First-principles data

According to PBEsol, monoclinic zinc zirconium titanium oxide Zn₂ZrTiO₆ [No. 12] (+2% biaxial strain in the (001) plane) has a calculated Eg of 2.31 eV.

At the PBE level, rhombohedral zirconium tantalum carbide ZrTa₃C₄ [No. 166] shows a formation energy from the elements of -0.74 eV atom⁻¹.

According to PBE, Ge3Si3N8 [Cc] (+1% biaxial strain in the (100) plane) has an elastic strain energy of 2.679 meV atom⁻¹ and a mean in-plane normal stress in the tension-positive convention of 3.658 GPa.

At the rigid-ion Morse (force field) level, cuprite Cu₂O (+1.2% biaxial strain in the (110) plane) (remark: without LO-TO splitting) shows a highest Γ-point phonon frequency of 700 cm^-1. When unstrained Cu2O (cuprite, Pn-3m) is measured, the highest zone-centre phonon is 605 cm⁻¹ (single crystal, infrared reflectance with Kramers-Kronig transformation).

At the PBE level, monoclinic Ga₃AlP₂As₂ [No. 8] (remark: without LO-TO splitting) shows a highest Γ-point phonon frequency of 415 cm^-1.

At the PBEsol level, Li2NbBiS6 [R-3] shows a volumetric mass density of 4.115 g/cm^3, an average nearest-neighbor distance of 2.449 Å, an a of 6.302 Å, a length of lattice vector c of 17.88 Å and an average distance from the S site to its 3 nearest neighbors of 2.513 Å.

At the PBE+D3(BJ) level, Cd2Zn2Se2TeS [P3m1] shows a calculated Eg of 0.43 eV.

According to PBE, CaPbHf2O6 [P4mm] has a calculated Eg of 3.06 eV.